First-principles data

When CoAuCu (space group P3m1) (+2% biaxial strain in the (11-20) plane) is calculated with r²SCAN+rVV10, the cell volume per atom is 14 Å^3/atom.

We ran PET-OMat-S (machine-learned potential) on ZnBeGe₂N₄ (space group I4̄) (pressurized to 3 GPa) and found that its cell volume per atom is 10 Å^3/atom.

We ran r2SCAN meta-GGA on the Ta-Nb compound Ta₄Nb₃ (space group P6/mmm) and found that its cell volume per atom is 18 Å^3/atom.

We ran GGA-PBEsol on LiSnN (space group P63mc) and found that its cell volume per atom is 15 Å^3/atom.

When InAl5AsSb5 (space group P3m1) (+3% biaxial strain in the (11-20) plane) is calculated with r2SCAN meta-GGA, the cell volume per atom is 31 Å^3/atom.

We ran r²SCAN+SOC on NbIrCo (space group P63/mmc) (at 4 GPa) and found that its cell volume per atom is 14 Å^3/atom.

We ran HSE06 hybrid DFT on tantalum zirconium silicide (TaZrSi) (space group Fmmm) and found that its cell volume per atom is 17 Å^3/atom.

We ran PET-MAD-S 1.6 (machine-learned potential) on Al4NP2As (space group Pmm2) (+1% uniaxial strain along [001]) and found that its cell volume per atom is 18 Å^3/atom.

When HfSnO4 (space group C2/c) is calculated with SevenNet-l3i5 (machine-learned potential), the cell volume per atom is 12 Å^3/atom.

When Rb2BiIO6 (space group Fm-3m) is calculated with GGA-PBEsol, the cell volume per atom is 15 Å^3/atom.

When In₄As₂PSb (space group I4̄) (+1% biaxial strain parallel to (001)) is calculated with r²SCAN+D4, the cell volume per atom is 29 Å^3/atom.

In the lab, unstrained Li2O (Fm-3m) shows a volume of 8.22 Å³/atom (diffraction). When anticotunnite lithium oxide (ε_[010] = -0.5%, uniaxial) is calculated with PET-OMat-S (machine-learned potential), the cell volume per atom is 8 Å^3/atom.

When the Mg-Sc-Pd compound Mg₂ScPd₂ (space group C2/m) (ε_[001] = -0.8%, uniaxial) is calculated with HISS+SOC (remark: doubtful: it relaxed to a cell whose proportions differ from the given one's by over 8%), the cell volume per atom is 18 Å^3/atom.

In experiments on CdAl2Se4 (I-4), the volume is 25.20 Å³/atom (diffraction). We ran GGA-PBEsol on CdAl2Se4 (space group Cccm) and found that its cell volume per atom is 23 Å^3/atom.

We ran r²SCAN+rVV10 on Pb₄SSe₂Te (space group R3m) (pressurized to 6 GPa) and found that its cell volume per atom is 27 Å^3/atom.

We ran r2SCAN meta-GGA on the Mo-Al compound Mo₅Al (space group Cmmm) and found that its cell volume per atom is 15 Å^3/atom.